DFT (PBEsol) gives Cd3Zn5S6Te2 (P3m1, #156) (under biaxial strain of +1.6% in the (0001) plane) a volume per atom of 23.8 Å^3/atom. MACE-MPA-0+D3(BJ) (machine-learned potential) gives LiO2I (Cmcm, #63) a volume per atom of 16.5 Å^3/atom. PET-OMat-S (machine-learned potential) predicts that beta′-TaRu (-0.75% axial strain in the [001] direction) has a volume per atom of 16.0 Å^3/atom. When unstrained TaRu (P4/mmm) is measured, the volume is 15.37 Å³/atom (diffraction). hybrid DFT (HSE06) predicts that Hf4Pt3Au (Pm) has a volume per atom of 19.0 Å^3/atom. DFT (PBEsol) predicts that Cd5SnSTeSe4 (Cm, #8) has a volume per atom of 23.1 Å^3/atom. hybrid DFT (HSE06) gives BaSn2Te3 (P-3m1) (+1.2% uniaxial strain along [0001]) a volume per atom of 36.0 Å^3/atom. EAM (force field) predicts that CoNi8 (I4/mmm) has a volume per atom of 10.9 Å^3/atom. MACE-MPA-0 (machine-learned potential) predicts that Sn8GePb7 (P-4, #81) has a volume per atom of 37.9 Å^3/atom. OFR2 gives B2 ruthenium aluminide a volume per atom of 13.2 Å^3/atom. In the lab, it shows a volume of 13.39 Å³/atom (diffraction). DFT (r2SCAN) gives ZrIrGa5 (P4/mmm, #123) a volume per atom of 17.0 Å^3/atom. DFT (PBEsol) gives RuIrNi2Al4 (Pmm2, #25) a volume per atom of 12.6 Å^3/atom. DFT (PBEsol) predicts that Zr3Hf2TiGe2P (Amm2) (Amm2 order with 33% unlike pairs) has a volume per atom of 18.2 Å^3/atom. DFT (r2SCAN) gives LuAlB2O6 (R-3, #148) (under biaxial strain of +1.6% in the (0001) plane) a volume per atom of 9.7 Å^3/atom. DFT (r2SCAN) gives NdPd2Sn2 (I4/mmm) (-1% uniaxial strain along [100]) (remark: doubtful: the cells may be in different spin or electronic states, so their differences needn't come from the stated change) a volume per atom of 22.9 Å^3/atom. EAM (force field) predicts that gamma′-trinickel aluminide (Pm-3m, #221) (under biaxial strain of -1% in the (001) plane) has a volume per atom of 10.9 Å^3/atom. DFT (PBEsol) predicts that Co6PtNi (C2/m, #12) has a volume per atom of 11.1 Å^3/atom.